Computed values

A (100)-oriented surface of spinel MnGa2O4 was studied in r2SCAN+U, where its ionization energy equals 5.29 eV.
Ba3MgNb32O56 in P1, No. 1 was studied in r2SCAN, where its volume equals 12.5 A^3/atom.
HfNi4Ag in F-43m, No. 216 was studied in r2SCAN, where its net magnetization equals 0.00 μ_B/atom.
Zn7PtTa16O48 in C2/m, No. 12 (non-spin-polarized) was studied in r2SCANh, where its volume equals 11.5 A^3/atom.
A (111)-oriented surface of Lu2CuAl in P4/mmm, No. 123 was studied in r2SCAN, where its WF equals 3.25 eV.
Within r2SCAN+rVV10, Ba2HgTe2 in P4/nmm, No. 129 is found to have a volumetric mass density of 6.15 g/cm^3 and a cohesive energy of 3.64 eV/atom.
Within r2SCAN, a (211)-oriented surface of B2 YRh is found to have a surface formation energy of 1.48 J/m^2.
VW3C4 in P63/mmc, No. 194 was studied in PBEsol, where its volumetric mass density equals 13.69 g/cm^3, its formation energy with respect to competing phases equals 55 meV per atom and its Fermi-level density of states equals 0.44 per eV per atom.
Within HSE06, MoGaAl in Fdd2, No. 43 is found to have a volume of 15.0 A^3/atom.
Cs2Ba5S2 in P-3m1, No. 164 was studied in r2SCAN+rVV10, where its maximum atomic magnetic moment μ_max equals 0.13 μ_B, its saturation magnetic polarisation Js equals 0.06 T and its spin polarization ratio at the Fermi energy (absolute value) equals 19 %.
The (100) surface of TlBi5B10O24 in P21 was studied in HSE06, with the vacuum from r2SCAN+rVV10, where its electron affinity χ of the lowest-energy surface calculated with HSE06 equals 5.45 eV.
Experimentally, SrGeO3 (C2/c) has a volume of 15.91 Å³/atom (293 K, diffraction). Within r2SCAN, SrGeO3 in I41/a, No. 88 is found to have a volume of 13.4 A^3/atom.
Within r2SCAN, a (11-26)-oriented surface of Zn2AuInS4 in R-3m, No. 166 is found to have a surface formation energy of 0.58 J/m^2.
Within r2SCAN+rVV10, Cs4RbTh10Ga24 in Pmm2, No. 25 is found to have a net magnetization of 0.00 μ_B/atom.
A (10-17)-oriented surface of Th2C in R-3m, No. 166 was studied in r2SCAN+rVV10, where its surface formation energy equals 1.22 J/m^2.
CdAl3PbAs5 in P1, No. 1 was studied in r2SCAN, where its elastic shear modulus equals 34 GPa and its tensile modulus equals 86 GPa.
YB3O6 in P-1, No. 2 was studied in r2SCAN+rVV10, where its elastic shear modulus equals 50 GPa and its tensile modulus equals 131 GPa.
Within r2SCAN+rVV10, a (010)-oriented surface of Cs2NaInBi2 in Ibam, No. 72 is found to have an ionization energy of 2.08 eV.
Within r2SCAN+rVV10, KLaCo3Ge3 in P4/nmm, No. 129 is found to have a formation energy from the elements of -0.34 eV/atom.
Sr2SnSe3 in C2/c, No. 15 was studied in r2SCAN, where its volumetric mass density equals 4.91 g/cm^3, its formation energy with respect to competing phases equals 38 meV per atom and its cohesive energy equals 4.10 eV/atom.
Ti2MoN3 in R-3m, No. 166 was studied in r2SCAN, where its volume equals 9.7 A^3/atom.
BaLaAg10 in Pmmm was studied in r2SCAN, where its average energy of a set of vacancies equals 0.81 eV.
A (20-21)-oriented surface of Ta3VN4 in P-6m2, No. 187 was studied in r2SCAN, where its surface formation energy equals 2.99 J/m^2.
Within r2SCAN+U, Mg6VO8 in I4/mmm, No. 139 is found to have a maximum atomic magnetic moment μ_max of 0.78 μ_B, a saturation magnetic polarisation Js of 0.00 T and an E(lowest non-FM order) − E(FM) of -1 meV per magnetic atom.